crystal  symmetry  system  theory  remark  result  lab value
tetragonal ordered Mg<sub>0.5</sub>Zn<sub>0.5</sub>Se  P-4m2  -  GGA-PBE  -  atomic volume 25.2 Å³ per atom  -
orthorhombic ruthenium boride (RuB<sub>2</sub>)  Pmmn  Ag<sub>Ru</sub> defect, 1-in-16 replacement  SevenNet-0 (machine-learned potential)  -  substitution energy 3.66 eV  -
(1 0 0)-oriented orthorhombic Ge<sub>2</sub>Si<sub>4</sub>W<sub>3</sub> surface  Fmm2  film thickness 9.2 Å  r²SCAN  -  density of states within about 0.2 eV of the Fermi energy 0.498 states/eV per atom  -
SnO2  P3221  (0001) surface, 14.6 Å film  r²SCAN  -  calculated E<sub>gap</sub> 2.16 eV  bulk SnO2 (tetragonal): band gap 3.6 eV (bulk value)
rhombohedral N<sub>2</sub>SiZn  R3m  Se<sub>N</sub> defect (next to 1 Si), at a (0001) biaxial strain of -1.2% (ordered structure's axes), site fraction 1/14  GGA-PBEsol  -  lattice constant a 3.022 Å; lattice parameter c 16.00 Å; mean separation between the doped site and its nearest neighbour (NN) 2.224 Å; relative change in mean atomic volume 2.736 %  -
(11-20)-oriented trigonal Co-Ni-Al compound CoNiAl surface  P3m1  film thickness 5.2 Å  GGA-PBEsol  -  mean nearest-neighbour distance 2.360 Å; distance between the top and bottom atomic planes of the slab 4.259 Å; minimum interatomic distance 2.333 Å  -
rhombohedral CdPSbSn  R3m  -  GGA-PBE  -  atomic volume 31.0 Å³ per atom  -
monoclinic ordered Li<sub>2</sub>Hf<sub>0.5</sub>Zr<sub>0.5</sub>O<sub>3</sub>  C2  -  GGA-PBE  -  ρ 5.308 g/cc; mean nearest-neighbour distance 2.073 Å; lattice constant a 5.443 Å; lattice parameter b 9.037 Å; lattice parameter c 5.430 Å; conventional unit-cell parameter β 112.8 degrees  -
orthorhombic tantalum titanium silicide (TaTi<sub>7</sub>Si<sub>8</sub>)  Pmmm  -  GGA-PBEsol  -  lattice constant a 3.577 Å; lattice parameter b 7.577 Å; lattice parameter c 8.441 Å  -
orthorhombic tantalum zinc boride (TaZnB<sub>4</sub>)  Pmmm  C<sub>B</sub> defect (site 2 of 2), 12.5% C doping  r²SCAN  -  density of states within about 0.4 eV of the Fermi energy 0.194 states/eV per atom  -
orthorhombic titanium zirconium niobium oxide (TiZr<sub>2</sub>NbO<sub>8</sub>)  Pmmm  -  GGA-PBEsol  doubtful  lattice parameter b 6.730 Å  -
tetragonal BiFS<sub>2</sub>Sr  P4/nmm  2D form, 2-layer stack  r2SCAN+D3(BJ)  -  calculated min. direct gap 0.935 eV  BiFS2Sr (P4/nmm): optical gap 1.07 eV (at an unstated temperature, by optical absorption, on a powder)
monoclinic zirconium tantalum carbide (ZrTa<sub>7</sub>C<sub>8</sub>)  P2/m  N<sub>C</sub> defect (site 1 of 4), 12.5% N doping  TPSS  -  density of states within about 0.4 eV of the Fermi energy 0.301 states/eV per atom  -
(1 0 0)-oriented MnP-type PdSi surface  Pnma  film thickness 11.2 Å  GGA-PBEsol  doubtful: it includes the strain energy of another functional's geometry  γ<sub>surf</sub> 1.80 J/m^2  -
rhombohedral ordered Ba<sub>0.5</sub>Sr<sub>0.5</sub>TiO<sub>3</sub>  R3m  -  GGA-PBE  -  static k value 55.8  Ba0.5Sr0.5TiO3 (alloy, Pm-3m): static permittivity 1908 (at 1 kHz)
In5GaSe5S  Cm  -  PBE+D3(BJ)  -  average spacing between adjacent layers 8.224 Å  -
LaC2  -  (001) film, about 13 Å thick, with Si for the outermost C  GGA-PBE  -  work function 4.98 eV  -
(11-20)-oriented rhombohedral Pd-Au compound PdAu surface  R-3m  film thickness 8.5 Å  r²SCAN  doubtful: it includes the strain energy of another functional's geometry  γ<sub>surf</sub> 1.48 J/m^2  -
trigonal Ta-Co-Cu compound TaCo<sub>2</sub>Cu  P3m1  -  GGA-PBEsol  -  atomic volume 12.8 Å³ per atom  -
(11-20)-oriented rhombohedral Li<sub>2</sub>O<sub>6</sub>SbTa surface  R-3  film thickness 7.8 Å  GGA-PBEsol  -  IP 7.18 eV  -
rhombohedral Bi<sub>2</sub>GeTe<sub>4</sub>  R3m  2D form, 2-layer stack  LDA  doubtful  work function 4.51 eV  -
(1 0 0)-oriented tetragonal B<sub>2</sub>CNi<sub>2</sub>Y surface  I4/mmm  film thickness 7.0 Å  r²SCAN  -  calculated E<sub>gap</sub> 0.00 eV  bulk B2CNi2Y (I4/mmm): band gap 0 eV (a metal, no gap)
monoclinic hafnium zirconium molybdenum carbide (Hf<sub>2</sub>ZrMoC<sub>4</sub>)  C2/m  -  GGA-PBE  -  minimum interatomic distance 2.244 Å  -
monoclinic ordered Sn<sub>0.5</sub>Ge<sub>0.5</sub>S<sub>0.5</sub>Se<sub>0.5</sub>  Pm  2D form, 1 layer thick  rev-vdW-DF2  -  mean nearest-neighbour distance 2.557 Å; z<sub>max</sub> − z<sub>min</sub> of the atomic positions 2.766 Å; lattice constant a 3.946 Å; lattice parameter b 4.465 Å  -
trigonal CN<sub>2</sub>V<sub>2</sub>Zr  P3m1  -  PW91  -  density of states within about 0.2 eV of the Fermi energy 0.611 states/eV per atom  -
1T-TaS2  P-3m1  sheet, 2 layers  PBE+D3(BJ)  -  work function 5.11 eV  TaS2 (P-3m1): work function 5.2 eV
B3 AlAs  -  Sn<sub>As</sub> defect, 1-in-16 replacement  revPBE  doubtful: it includes the strain energy of another functional's geometry  substitution energy 2.40 eV  -
R8 Si  -  C<sub>Si</sub> defect (site 2 of 2), -1% equibiaxial strain parallel to (0001), C doping level 6.25%  GGA-PBEsol  -  lattice constant a 9.275 Å; lattice parameter c 5.459 Å; average nearest-neighbor distance at the 4-coordinate dopant site 2.001 Å; relative change in mean atomic volume -3.235 %  -
CsTlClI  P4mm  (110) surface, 6.8 Å film  r2SCAN+D3(BJ)  doubtful: it includes the strain energy of another functional's geometry  γ<sub>surf</sub> 0.13 J/m^2  -
orthorhombic yttrium niobium oxide (YNbO<sub>4</sub>)  Imm2  (0 1 0) surface plane, film thickness 6.6 Å  HSE06@PBE  -  calculated min. direct gap 5.615 eV  bulk YNbO4 (C2/c): optical gap 4.3 eV (luminescence excitation spectrum)
Ni3S2  R32  -  GGA-PBE  -  density of states within about 0.2 eV of the Fermi energy 0.388 states/eV per atom  -
rhombohedral ordered MgGe<sub>0.5</sub>Si<sub>0.5</sub>O<sub>3</sub>  R3  neutral v<sub>Ge</sub> defect, relative to the pure elements, supercell of 40 atoms  r²SCAN  doubtful: it includes the strain energy of another functional's geometry  energy of formation 10.78 eV  -